Computed values

DFT (r2SCAN) run on orthorhombic ThMo₂N₅ in Pmmn finished: total magnetic moment per atom = 0.00 μB per atom
hybrid DFT (HSE06) run on β-cristobalite AlPO₄ finished: calculated Eg^dir = 7.13 eV
hybrid DFT (HSE06) run on orthorhombic CdMn₃Ti₂O₈ in Imm2 finished: E_form = -2.36 eV per atom
DFT (r2SCAN) run on Th5FePd14 in C2/m, (001) surface finished: work function Φ = 3.97 eV
r2SCAN+rVV10 run on tetragonal Zr₃NbFe₈ in P4̄m2, (201) slab finished: specific surface energy = 2.82 J/m²
r2SCAN+U run on orthorhombic ZrV₂O₆ in Pca2₁ finished: volume per atom = 10.3 Å^3/atom
DFT (r2SCAN) run on monoclinic Ca₆Mg₃Al in P2₁/m, (111̄) slab finished: specific surface energy = 0.66 J/m²
r2SCAN+rVV10 run on ZnGa2Te4 in Pc finished: B0 = 35 GPa [experimental value: ZnGa2Te4 (alloy, I-42m): bulk modulus = 39.8 GPa (295 K, diamond-anvil X-ray diffraction to 12.1 GPa)]
DFT (r2SCAN) run on orthorhombic Sm₂MoMn₃Ge₄ in C222, (131) slab finished: specific surface energy = 1.19 J/m²
DFT (r2SCAN) run on monoclinic CuGa₂VN₄ in Pm finished: volume per atom = 11.9 Å^3/atom
DFT (r2SCAN) run on hexagonal Mn₅FeGe₃ in P6₃/mcm (remark: the magnetic order is undecided) finished: largest atom-resolved magnetic moment = 3.51 μ_B, Js = 0.00 T, magnitude of the spin polarisation P at the Fermi energy = 0.00 %, energetic preference for ferromagnetism over the lowest-lying alternative ordering = -8 meV per magnetic atom
DFT (r2SCAN) run on orthorhombic Ge₃N₄ in Imma finished: volume per atom = 10.0 Å^3/atom